First-principles data

With r2SCAN meta-GGA, we obtain for PtPdSi2 (Pmn21) (-1% biaxial strain in the (010) plane) a D(E) averaged from about 0.2 eV below to about 0.2 eV above EF of 0.252 states/eV per atom, a strain energy of 2.613 meV atom⁻¹ and a mean in-plane normal stress in the tension-positive convention of -2.810 GPa.

With DFT (PBE), we obtain for KLaSTe (R3m) a lowest zone-centre optic mode frequency (negative when imaginary) of 83.17 cm-1.

With DFT (PBE), we obtain for a 2D sheet of HfSSe an EA of 5.0 eV.

With DFT (PBE), we obtain for tetragonal AsCuMn (ε_biax = +3% in the (001) plane) a length of lattice vector a of 3.794 Å, a c lattice constant of 6.285 Å, a D_calc of 7.098 g cm⁻³, a mean distance to the closest neighbouring atom of 2.469 Å, a minimum first-shell distance around Mn of 2.432 Å and a distance from manganese to the furthest atom in its first coordination sphere of 2.877 Å. In experiments on AsCuMn (P4/nmm), a = 3.82, c = 6.318 Å (film, X-ray diffraction).

Calculations on a sheet of MoSSe (+1% biaxial strain in its plane) with HSE06@PBE yield a theoretical smallest valence-to-conduction band gap at the same k-point of 1.933 eV.

Calculations on ZrTaTi2Si4 (Cmmm) with DFT-LDA yield a D(E) averaged from about 0.2 eV below to about 0.2 eV above EF of 0.576 states/eV per atom.

With PBE+D4, we obtain for Ga7P4Sb3 (Cm) (Cm ordering, 33% unlike pairs) (remark: doubtful: it includes the strain energy of another functional's geometry) an energy difference ΔE with respect to the Cm arrangement having 52% dissimilar-atom pairs of 2.282 meV atom⁻¹.

With DFT (PBE), we obtain for Pb2LaTaO6 (R-3) an atomic volume of 16 Å^3/atom.

With PBEsol+SOC, we obtain for a 2D sheet of MgSiTe3 a D(E) averaged from about 0.2 eV below to about 0.2 eV above EF of 0.425 states/eV per atom.

With PET-MAD-S 1.6 (machine-learned potential), we obtain for Sr2CaHf2O7 (I4mm) (at 4.5 GPa) an atomic volume of 14 Å^3/atom.

Calculations on Cd3GaInO6 (R3m) with DFT (PBEsol) yield a D_calc of 6.491 g cm⁻³, a mean distance to the closest neighbouring atom of 2.143 Å, a length of lattice vector a of 3.474 Å, a c lattice constant of 45.36 Å and a Ga-site bond length averaged over the 6 nearest neighbours of 2.182 Å.

With MACE-MPA-0 (machine-learned potential), we obtain for NiSi2Ta (P4/mmm) a heat of formation of -0.3 eV per atom.

Calculations on Bi2Ni2O7Sr (C2) with PBE+U yield a heat of formation of -1.5 eV per atom.

Calculations on a sheet of PtO2 with r2SCAN meta-GGA yield an EA of 5.3 eV.

With LAK, we obtain for CuS3Ta (Amm2) a D(E) averaged from about 0.2 eV below to about 0.2 eV above EF of 0.326 states/eV per atom.

Calculations on ordered Mg2Zr0.5Ti0.5O4 (C2/m) (uniaxially strained by +3% along [001]) with DFT (PBEsol) yield a length of lattice vector a of 10.50 Å, a b of 5.988 Å, a c lattice constant of 6.317 Å, a D_calc of 3.798 g cm⁻³, a mean distance to the closest neighbouring atom of 1.996 Å and a minimum first-shell distance around O of 1.936 Å.

Calculations on Ni2AlAsO6 (Cmcm) with r2SCAN meta-GGA yield a total magnetic moment per atom of 0.0 μB/atom.

Calculations on ordered In0.375Ga0.5Al0.125Se (P3m1) with PBE+D3(BJ) yield a me* of 0.10 m0.

Calculations on Hg6S5Se (P-4m2) with PBE+D3(BJ) (remark: doubtful) yield a Voigt–Reuss–Hill shear modulus of 12.12 GPa, a polycrystalline Young's modulus (Hill) of 33.88 GPa, a c11 of 77.56 GPa, a c12 of 37.02 GPa, a c13 of 50.60 GPa and a c33 of 62.82 GPa.

With r2SCAN meta-GGA, we obtain for Cu2O (Pn-3m) a bulk elastic modulus of 126 GPa. In experiments on it, the bulk modulus is 110 GPa (cuprite, low-temperature limit).

With DFT-LDA, we obtain for CsI6RbTe (F-43m) (uniaxially strained by +1.5% along [001]) (remark: doubtful) a harmonic mean of the directional hole effective masses of 0.677 m0.

With DFT (PBE), we obtain for AgLiNbO6Ta (R3) (remark: doubtful: it includes the strain energy of another functional's geometry) a heat of formation of -2.3 eV per atom.

With PET-OMAD-S (machine-learned potential), we obtain for CaC2-type LuC2 (I4/mmm) an atomic volume of 12 Å^3/atom.

Calculations on COTiW (R3m) with PET-MAD-S 1.6 (machine-learned potential) yield a lowest zone-centre optic mode frequency (negative when imaginary) of 126.3 cm-1.

Calculations on Fe3SeTe2 (P4mm) (+3% uniaxial strain along [100], other dimensions held) with PBE+D3(BJ) yield a theoretical E_gap of 0.0 eV.

With r2SCAN meta-GGA, we obtain for CHfLi4O6 (C2) a D_calc of 4.042 g cm⁻³, a mean distance to the closest neighbouring atom of 1.689 Å, a length of lattice vector a of 10.12 Å, a b of 5.355 Å, a c lattice constant of 5.791 Å and a conventional unit cell angle β of 124.6 °.

Calculations on Al2COTi4 (P-3m1) with DFT (PBE) yield an atomic volume of 14 Å^3/atom.

With HSE06 hybrid DFT, we obtain for Cl6LiNa2Sc (Fm-3m) a theoretical smallest valence-to-conduction band gap at the same k-point of 5.282 eV.

Calculations on a 2D sheet of MoSeTe with DFT (PBE) yield an average in-plane Young's modulus Y2D of 88.26 N/m.

With DFT (PBEsol), we obtain for YLu2ScO6 (R3) (-1% biaxial strain in the (11-20) plane) an atomic volume of 14 Å^3/atom.

With DFT-LDA, we obtain for LaTiO2S (P4/mmm) (at 4 GPa) a D(E) averaged from about 0.2 eV below to about 0.2 eV above EF of 0.350 states/eV per atom.

Calculations on ordered Ga0.5Al0.5Sb0.75As0.25 (R3m) with DFT (PBE) yield a Voigt–Reuss–Hill shear modulus of 28.18 GPa, a polycrystalline Young's modulus (Hill) of 71.02 GPa, a c11 of 89.50 GPa, a c12 of 32.75 GPa, a c13 of 24.90 GPa and a c33 of 99.83 GPa.